First-principles data

LDA gives a 2D sheet of MoS$_{2}$ (+1.6% uniaxial strain in its plane, at right angles to a shortest lattice vector) a computed smallest direct gap of 1.795 eV.

PW91 gives WMoSe2Te2 in P3m1 a computed smallest direct gap of 1.106 eV.

B3LYP predicts that Ba$_{2}$ZrTiO$_{6}$ in No. 38 has a computed smallest direct gap of 4.964 eV.

HSE06@PBE predicts that MgZnO2 in R3m has a computed smallest direct gap of 3.342 eV. In experiments on MgZnO2 (alloy, P63mc), the band gap is 4.5 eV (film).